At the DFT-HSE06 level, the sodium strontium phosphide NaSrP in P$\bar{6}$2m shows a computed least direct gap of 2.04 eV and a computed band gap with spin-orbit coupling of 2.03 eV.
According to r2SCANh, Ba$_7$Ge$_2$S$_6$ in Imm2 has a computed least direct gap of 1.89 eV, a computed band gap with spin-orbit coupling of 1.57 eV, a density of 4.33 g/cm³ and an energy above competing phases of 81 meV/atom.
According to DFT-HSE06, the tin oxide SnO$_2$ in Pbcn has a computed least direct gap of 3.16 eV, a density of 7.01 g/cm³ and an energy above competing phases of 17 meV/atom. Experimentally, SnO2 (P42/mnm) has a band gap of 3.7 eV (n-type) and a density of 6.95 g/cm³ (298 K).
At the HSEsol level, cubic CdO$_2$ in Pa$\bar{3}$ shows a computed least direct gap of 3.08 eV, a computed band gap with spin-orbit coupling of 3.04 eV, a density of 6.60 g/cm³ and an energy above competing phases of 163 meV/atom.
At the DFT-HSE06 level, SnGe2Si in I-42d shows a computed least direct gap of 1.04 eV and a computed band gap with spin-orbit coupling of 0.86 eV.
At the r2SCAN+U+rVV10 level, MnCrHfO7 in R-3 shows a computed least direct gap of 2.61 eV and a computed band gap with spin-orbit coupling of 2.59 eV.
At the DFT-HSE06 level, Fr$_5$SbTe$_4$ in P1 shows a computed least direct gap of 1.92 eV and a computed band gap with spin-orbit coupling of 1.55 eV.
At the r2SCANh level, the rubidium scandium telluride RbScTe$_2$ in R$\bar{3}$m shows a computed least direct gap of 2.25 eV, a computed band gap with spin-orbit coupling of 1.41 eV, a density of 4.68 g/cm³ and an energy above competing phases of -45 meV/atom.
According to DFT-HSE06, AgPaO3 in R-3c has a computed least direct gap of 4.02 eV and a computed band gap with spin-orbit coupling of 3.76 eV.
At the r2SCAN+rVV10 level, the scandium iodide ScI in P4/nmm shows a computed least direct gap of 0.46 eV.
According to r2SCAN+rVV10, NbAsO$_4$ in P2$_1$/c has a computed least direct gap of 2.66 eV.
According to HSE06+D3, InF3 in R-3c has a computed least direct gap of 6.51 eV, a computed band gap with spin-orbit coupling of 6.49 eV, a density of 4.81 g/cm³ and an energy above competing phases of -886 meV/atom. In experiments on it, the band gap is 8.2 eV and the density is 4.39 g/cm³ (hexagonal, 298 K).
According to DFT-HSE06, Si$_3$As in P$\bar{3}$m1 has a computed least direct gap of 1.61 eV and a computed band gap with spin-orbit coupling of 0.88 eV.
According to DFT-HSE06, HfSiO$_4$ in I4$_1$/amd has a computed least direct gap of 7.66 eV.
According to r2SCAN+U, CsCu3Co4Ge2O12 in P321 (no spin) has a computed least direct gap of 2.39 eV.
According to r2SCAN+D4, 1T-ZrS$_2$ has a computed least direct gap of 1.87 eV.
According to DFT-HSE06, the gadolinium bismuth oxide GdBiO$_3$ in P4$_2$/m has a computed least direct gap of 3.09 eV. Measurements on GdBiO3 (fluorite-type cubic, Fm-3m) find a band gap of 2.25 eV (powder, UV-Vis diffuse reflectance).
At the DFT-HSE06 level, Si$_9$C$_9$F in P$\bar{3}$m1 shows a computed least direct gap of 3.79 eV.
According to HSE06+D3, hexagonal CdTe in P6$_3$mc has a computed least direct gap of 1.72 eV, a computed band gap with spin-orbit coupling of 1.42 eV, a density of 5.95 g/cm³ and an energy above competing phases of 5 meV/atom. As measured, CdTe (P63mc) has a density of 5.9 g/cm³ (wurtzite, 300 K). As measured, CdTe (P63mc) has a band gap of 1.47 eV (film, UV-Vis absorption).
At the DFT-HSE06 level, Ba2ZnTeF4 in Amm2 shows a computed least direct gap of 3.44 eV and a computed band gap with spin-orbit coupling of 3.30 eV.
At the DFT-HSE06 level, ZnB2O4 in C2/c shows a computed least direct gap of 6.80 eV.
According to DFT-HSE06, KAgSe in P4/nmm has a computed least direct gap of 1.43 eV and a computed band gap with spin-orbit coupling of 1.34 eV.
At the r2SCAN+U level, PbV2O7 in P-1 shows a computed least direct gap of 2.49 eV.
According to DFT-HSE06, the potassium bismuth oxide KBiO$_3$ in P6$_3$22 has a computed least direct gap of 2.77 eV and a computed band gap with spin-orbit coupling of 2.75 eV. Measurements on KBiO3 (phase not stated) find a band gap of 2.04 eV.